Computed values

## rhombohedral ThOsH6 (R-3m, no. 166)
DFT-HSE06 results
elastic constant C13: 62.40 GPa
elastic constant C33: 163.2 GPa
elastic constant C44: 52.78 GPa
Poisson's ratio (Hill average): 0.253
longitudinal speed of sound in a polycrystal: 4.366 km/s
transverse speed of sound in a polycrystal: 2.510 km/s

## tetragonal ScRuCo2C (P4/mmm, no. 123)
DFT-PBEsol results
elastic constant C13: 125.8 GPa
elastic constant C33: 521.1 GPa
elastic constant C44: 107.7 GPa
largest spin moment on one atom: 0.514 μB
Poisson's ratio (Hill average): 0.275
longitudinal speed of sound in a polycrystal: 7.153 km/s

## tetragonal AuCu2Zn (P4/mmm, no. 123)
DFT-HSE06 results
elastic constant C13: 111.6 GPa
elastic constant C33: 155.6 GPa
elastic constant C44: 65.08 GPa
Poisson's ratio (Hill average): 0.348
longitudinal speed of sound in a polycrystal: 3.990 km/s
transverse speed of sound in a polycrystal: 1.925 km/s

## rhombohedral HgGa4P4Se (R3m, no. 160)
DFT-PBEsol results
elastic constant C13: 41.97 GPa
elastic constant C33: 166.4 GPa
elastic constant C44: 32.48 GPa
Poisson's ratio (Hill average): 0.277
longitudinal speed of sound in a polycrystal: 4.983 km/s
transverse speed of sound in a polycrystal: 2.767 km/s

## rhombohedral KBrCl2 (R-3m, no. 166)
DFT-r2SCAN results
elastic constant C13: 8.08 GPa
elastic constant C33: 34.83 GPa
elastic constant C44: 7.31 GPa
Poisson's ratio (Hill average): 0.379
longitudinal speed of sound in a polycrystal: 2.728 km/s
transverse speed of sound in a polycrystal: 1.205 km/s

## hcp gold
DFT-PBEsol results
elastic constant C13: 135.8 GPa
elastic constant C33: 228.1 GPa
elastic constant C44: 22.71 GPa
Poisson's ratio (Hill average): 0.418
longitudinal speed of sound in a polycrystal: 3.336 km/s
transverse speed of sound in a polycrystal: 1.255 km/s
observed: Au (Fm-3m): longitudinal speed of sound 3.25 km/s (polycrystal), transverse speed of sound 1200 m/s (293 K, hard-drawn); Au (phase not stated): Poisson's ratio 0.42 (form not known)

## tetragonal TiPtPd2 (P4/mmm, no. 123)
DFT-HSE06 results
elastic constant C13: 159.1 GPa
elastic constant C33: 332.3 GPa
elastic constant C44: 127.3 GPa
Poisson's ratio (Hill average): 0.292
longitudinal speed of sound in a polycrystal: 5.316 km/s
transverse speed of sound in a polycrystal: 2.883 km/s

## NbAu3 (P4/mmm)
HISS results
elastic constant C13: 148.8 GPa
elastic constant C33: 213.3 GPa
elastic constant C44: 71.68 GPa
Poisson's ratio (Hill average): 0.369
longitudinal speed of sound in a polycrystal: 3.786 km/s
transverse speed of sound in a polycrystal: 1.726 km/s

## rhombohedral InGaY2N4 (R3m, no. 160)
DFT-PBEsol results
elastic constant C13: 82.18 GPa
elastic constant C33: 240.8 GPa
elastic constant C44: 19.04 GPa
Poisson's ratio (Hill average): 0.375
longitudinal speed of sound in a polycrystal: 5.580 km/s
transverse speed of sound in a polycrystal: 2.498 km/s

## tetragonal Zr2WIn (P4/mmm, no. 123)
HISS results
elastic constant C13: 101.0 GPa
elastic constant C33: 177.0 GPa
elastic constant C44: 36.76 GPa
Poisson's ratio (Hill average): 0.337
longitudinal speed of sound in a polycrystal: 4.578 km/s
transverse speed of sound in a polycrystal: 2.269 km/s

## MgLu2Zn (P4/mmm)
DFT-HSE06 results
elastic constant C13: 48.02 GPa
elastic constant C33: 53.04 GPa
elastic constant C44: 55.96 GPa
Poisson's ratio (Hill average): 0.291
longitudinal speed of sound in a polycrystal: 3.352 km/s
transverse speed of sound in a polycrystal: 1.821 km/s

## tetragonal TiIn3 (I4/mmm, no. 139)
DFT-PBEsol results
elastic constant C13: 47.28 GPa
elastic constant C33: 144.2 GPa
elastic constant C44: 45.63 GPa
Drude plasma energy (mean over directions): 3.804 eV
Drude plasma energy (in the basal plane): 3.925 eV
Drude plasma energy (along c): 3.549 eV